crystal & symmetry & system & functional & result & observed \\
\hline
Rb$_2$Al$_2$Se$_3$S & P1 & external pressure of 4 GPa & DD-RSH-CAM & computed band gap E$_g$ 4.9 eV & - \\
Ba$_8$Sn$_3$GeP$_8$ & P1 & - & GGA-PBEsol & CBM effective mass 0.47 m₀ & - \\
TaNi$_6$Cd & P4/mmm & - & SevenNet-l3i5 (machine-learned potential) & average volume per atom 13 Å³ per atom & - \\
rock-salt YN & Fm-3m & +0.8% biaxial strain in the (110) plane & MACE-MPA-0+D3(BJ) (machine-learned potential) & average volume per atom 15 Å³ per atom & unstrained YN (Fm-3m): volume = 14.50 Å³/atom (diffraction) \\
pyrochlore Ca$_2$Ta$_2$O$_7$ & - & uniaxial strain ∥ [111]: -0.8% & v2-sregTM & computed band gap E$_g$ 2.6 eV & - \\
Al$_4$Zr$_2$C$_5$ & R$\bar{3}$m & uniaxial strain ∥ [1$\bar{1}$00]: +1.5% & GGA-PBEsol & average volume per atom 12 Å³ per atom & unstrained Al4Zr2C5 (R3m): volume = 11.86 Å³/atom (diffraction) \\
LaScAl$_2$O$_6$ & P4/mmm & - & SevenNet-0 (machine-learned potential) & lowest zone-centre optic mode frequency (negative when imaginary) -241.7 cm^-1 & - \\
wurtzite HgTe & P63mc & - & optB88-vdW & C44 8.70 GPa; polycrystalline Poisson's ratio ν (Hill average) 0.365; polycrystalline longitudinal elastic wave velocity v$_l$ 2.590 km s⁻¹; polycrystalline transverse sound velocity 1.195 km s⁻¹; Θ$_D$ (elastic) 119.6 K & HgTe (F-43m): Poisson's ratio = 0.35 (290 K, Hill average from single-crystal stiffnesses), longitudinal speed of sound = 2.76 km/s (298 K), Debye temperature = 142.8 K (from elastic constants, limit T to 0 K) \\
Ta$_4$RuCo$_7$ & P2/m & under biaxial strain of -1.2% in the (001) plane & GGA-PBEsol & lattice parameter a 4.713 Å; b lattice parameter 4.660 Å; c-axis length 6.784 Å; calculated density 13.79 g/cm3; average nearest-neighbor distance 2.459 Å; shortest Co–neighbor distance in the first coordination shell 2.316 Å & - \\
Hf3Fe2Ni & I4/mmm & I4/mmm order with 67% unlike pairs & HSE & computed band gap E$_g$ 0.0 eV & - \\
Cd$_3$MnS$_3$Se & Amm2 & under biaxial strain of -1% in the (001) plane & HSE & maximum spin magnetic moment on a single atom 4.475 μB & - \\
La2PtCuAl4 & Amm2 & - & GGA-PBEsol & Θ$_D$ (elastic) 309.4 K & - \\